First-principles data

Ag8 Cr2 Cu3 O10 (space group Cm, monoclinic) by PBE+U → atomic volume 15 Å3/atom
Cd2SnGeO6 (space group R3), on the lattice of Zn2SnGeO6 by DFT-LDA → average nearest-neighbor distance 1.909 angstrom
Co3 Mo1 Ru2 (space group P3m1, trigonal) by PW91 (remark: doubtful: it includes the strain energy of another functional's geometry) → heat of formation 0.2 eV/atom
Se4 Sn1 Ti1 (space group P3m1, trigonal) by DFT-LDA → heat of formation -0.7 eV/atom
Ga2 La1 Rh3 (space group P6/mmm, hexagonal), (0001) biaxial strain, ε∥ = +2%, ε⊥ = 0 by MACE-MPA-0 (machine-learned potential) → strain-induced change in total energy 12.70 meV per atom, average of the two in-plane principal stresses (tension taken as positive) 5.388 GPa
YTaO4 (space group P-4m2) by DFT-LDA → atomic volume 11 Å3/atom; vs observed: YTaO4 (P2/c): volume 12.25 Å³/atom (diffraction)
Fe7Co5Ni2 (space group P2/m), +1% biaxial strain in the (001) plane by PET-OMat-S (machine-learned potential) → atomic volume 12 Å3/atom
Cd1 O6 Re1 Sr2 (space group Fm-3m, cubic) by DFT (PBE) → magnetization M 0.1 μB per atom
N2 Nb1 Ti1 (space group P-6m2, hexagonal) by DFT (r2SCAN) → electronic density of states near the Fermi level (within about 0.2 eV) 0.617 states/eV per atom, average vF 2.363 10⁵ m/s
Ag1 As1 Cl1 In1 (space group R3m, rhombohedral) by MACE-MPA-0 (machine-learned potential) → heat of formation -0.4 eV/atom
copper silver selenide (space group Cmcm, orthorhombic), at a pressure of 10 GPa by DFT (PBEsol) → crystal density 9.228 g/cm³, average nearest-neighbor distance 2.586 angstrom, minimum distance from Cu to its nearest neighbors 2.457 angstrom, longest Cu–neighbour distance in the first coordination sphere 2.457 angstrom, volumetric change -21.92 %; vs observed: AgCuSe (orthorhombic) at ambient pressure: density 7.909 g/cm³ (293 K, phase coexisting with Cu2Se in Ag0.4Cu1.6Se crystal, X-ray diffraction)
PAsO4 (space group Cmcm) by DFT (PBE) → crystal density 3.720 g/cm³, average nearest-neighbor distance 1.638 angstrom, length of lattice vector a 5.389 angstrom, b-axis length 8.158 angstrom, lattice parameter c 6.900 angstrom, mean bond length between the As site and its 6 nearest neighbours 2.185 angstrom
Br1 Cs2 I5 Si1 (space group I4mm, tetragonal) by DFT (r2SCAN) → crystal density 4.413 g/cm³, average nearest-neighbor distance 2.936 angstrom, length of lattice vector a 8.141 angstrom, lattice parameter c 11.45 angstrom, mean bond length between the Si site and its 6 nearest neighbours 2.650 angstrom
PbAl2TiO6 (space group I-42m) by DFT (r2SCAN) (remark: doubtful) → reciprocal of the direction-averaged inverse hole effective mass 0.821 m0
zinc germanium nitride (space group R-3m, rhombohedral) by optB88-vdW → lowest ω_opt(Γ) (< 0 if imaginary) 125.8 cm-1
MgGa2SiO6 (space group P-6m2), at 3 GPa by DFT (PBE) → atomic volume 10 Å3/atom
Sn3N4 (space group I-43d) by SevenNet-l3i5 (machine-learned potential) (remark: without LO-TO splitting) → maximum zone-center phonon frequency (no LO-TO splitting) 669 cm-1
Al2BiAs (space group P-4m2) by DFT-LDA → bulk modulus 57 GPa
In2PAs (space group P-4m2) by DFT (r2SCAN) → lowest ω_opt(Γ) (< 0 if imaginary) 64.78 cm-1
Ag1 Co2 Cu1 Nb2 (space group Pmma, orthorhombic), under +3% shear between [100] and [010] by r²SCAN+rVV10 → electronic density of states near the Fermi level (within about 0.4 eV) 0.955 states/eV per atom, near-EF spin polarization -0.58 %, largest local spin magnetic moment μ_spin 1.668 Bohr magnetons
Hg1 S1 Se1 Zn1 (space group R3m, rhombohedral), (0001) in-plane biaxial strain of -0.5% by PET-OMAD-S+D3(BJ) (machine-learned potential) → strain-induced change in total energy 0.369 meV per atom, average of the two in-plane principal stresses (tension taken as positive) -0.523 GPa
Mo1 S4 Sn1 (space group P3m1, trigonal) by SCAN → electronic density of states near the Fermi level (within about 0.2 eV) 0.223 states/eV per atom
Al3 Ca2 Eu1 Si3 (space group P6_3/mmc, hexagonal) by PBE+U → magnetization M 0.8 μB per atom
O4 Si1 Sn1 (space group I4_1md, tetragonal) by HSE06@PBE → theoretical minimum direct band gap 3.984 eV
nickel monoaluminide (space group R-3m, rhombohedral), -0.8% [1-100] uniaxial strain by MACE-MPA-0 (machine-learned potential) → atomic volume 12 Å3/atom; vs observed: unstrained NiAl (Pm-3m): volume 11.96 Å³/atom (diffraction)
Ag3 Co1 (space group Pmm2, orthorhombic), +3% [100] uniaxial strain by DFT (PBEsol) → theoretical bandgap 0.0 eV
Ag5 In1 Sn2 (space group Pmm2, orthorhombic) by PET-OMAD-S (machine-learned potential) → atomic volume 19 Å3/atom
CdHgBr4 (space group P-4m2) by DFT (r2SCAN) → reciprocal of the direction-averaged inverse hole effective mass 0.811 m0
B2 RuGa by WC → electronic density of states near the Fermi level (within about 0.2 eV) 0.898 states/eV per atom, average vF 4.822 10⁵ m/s
Al6 Nb1 V1 (space group C2/m, monoclinic), at a pressure of 8 GPa by SevenNet-l3i5 (machine-learned potential) → atomic volume 14 Å3/atom
Hf1 N3 Ti1 W1 (space group P3m1, trigonal) by WC → atomic volume 10 Å3/atom
Bi1 Cs2 O4 P1 (space group C2, monoclinic) by DFT (PBE) (remark: doubtful) → b-axis length 9.857 angstrom